DFT results

PET-MAD-S 1.6 (machine-learned potential) gives Cu2O (space group Imma, #74) (remark: doubtful: it relaxed to a cell whose proportions differ from the given one's by over 8%) an atomic volume of 13 Å³/atom. When Cu2O (Pn-3m) is measured, the volume is 12.96 Å³/atom (diffraction).
PET-OMat-S (machine-learned potential) gives In2Al6AsPSb6 (space group Cm, #8) ((001)-plane biaxial strain: -4.5%) an atomic volume of 28 Å³/atom.
PET-OMat-S (machine-learned potential) gives AgCo4 (space group I4/m, #87) ((001)-plane biaxial strain: -3%) an atomic volume of 12 Å³/atom.
r²SCAN gives LiPd2Zn (space group Fm-3m, #225) a DOS within ~0.2 eV of EF of 0.166 states/eV per atom and a mean carrier speed at the Fermi energy of 10.86 10⁵ m/s.
HSE predicts that Ba2UCrO6 (space group Fm-3m, #225) (remark: doubtful: it includes the strain energy of another functional's geometry) has a formation enthalpy of -3.2 eV/atom.
HSE predicts that Sc3Ni2Ag (space group P4/mmm, #123) (remark: doubtful: it includes the strain energy of another functional's geometry) has a formation enthalpy of -0.4 eV/atom.
r2SCAN+D3(BJ) predicts that In3Se2S (space group P3m1, #156) (under 1.5 GPa) has an atomic volume of 27 Å³/atom.
rVV10 predicts that C6H12N2PdS4 (space group P-1, #2) (biaxially strained by -3% in the (100) plane, cell otherwise fixed) (remark: doubtful) has a conduction-band effective mass of 6.30 m_e.
r2SCAN+D3(BJ) predicts that 1T-Nb2CS2 (space group P-3m1, #164) (under 1.5 GPa) has a theoretical VBM–CBM gap of 0.0 eV. Experimentally, Nb2CS2 (MXene) at ambient pressure has a band gap of 0 eV (a metal, no gap).
r2SCAN+D3(BJ) gives C5H4F2OS2 (space group C2/c, #15) a formation enthalpy of -0.5 eV/atom.
r²SCAN gives K2PbSnGeSe4 (space group Cm, #8) an absorption edge at α = 10 μm⁻¹ of 1.637 eV, a power reflection coefficient at 589 nm of 30.66 %, a n at 589 nm of 3.328, a k at 589 nm of 0.682, a n at 193 nm of 1.099 and a k at 193 nm of 1.722.
vdW-DF-cx predicts that ordered Ba0.5Ca0.5Zn (space group R3m, #160) has an atomic volume of 31 Å³/atom.